DFT results

MACE-MPA-0 (machine-learned potential) predicts that NbAlCo2 in I-4m2 has a volume of 13.2 Å³/atom. MACE-MPA-0 (machine-learned potential) gives Cs$_2$MoOCl$_5$ in I4mm, No. 107 a volume of 31.4 Å³/atom. GGA-PBEsol gives Ir$_2$Ni in I4/mmm, No. 139 a volume of 12.9 Å³/atom. EAM (force field) predicts that MoFe$_2$Pt$_3$ in P4/mmm, No. 123 has a volume of 13.8 Å³/atom. GGA-PBEsol gives K$_4$ZnAs$_2$ in R$\bar{3}$m, No. 166 a volume of 35.6 Å³/atom. When it is measured, the volume is 36.67 Å³/atom (293 K, diffraction). r²SCAN predicts that InAl2NP2 in Imm2 has a volume of 18.3 Å³/atom. GGA-PBEsol gives BaSrNiMoO$_6$ in F$\bar{4}$3m, No. 216 a volume of 12.3 Å³/atom. PET-MAD-S 1.6 (machine-learned potential) gives IrSn$_2$Pb$_2$ in Pnc2, No. 30 a volume of 25.3 Å³/atom. r2SCAN+D3(BJ) predicts that La$_5$Ag$_3$ in P4/mmm, No. 123 has a volume of 28.8 Å³/atom. GGA-PBEsol predicts that K$_2$N$_2$F in C2/m, No. 12 has a volume of 18.1 Å³/atom. HSE gives Cs$_2$SnBr$_4$I$_2$ in I4/mmm, No. 139 a volume of 41.6 Å³/atom. r²SCAN gives Ca6Zn5Ga in Cmmm a volume of 24.4 Å³/atom. GGA-PBEsol predicts that CoPS in Pmn2$_1$, No. 31 has a volume of 13.0 Å³/atom. GGA-PBEsol predicts that Ru3RhCo5 in Fmm2 has a volume of 11.5 Å³/atom. BEEF-vdW predicts that Nb$_2$CrCo in P4/mmm, No. 123 has a volume of 14.6 Å³/atom. MACE-MPA-0 (machine-learned potential) predicts that ThPbI$_2$Br$_4$ in Cc, No. 9 has a volume of 42.8 Å³/atom.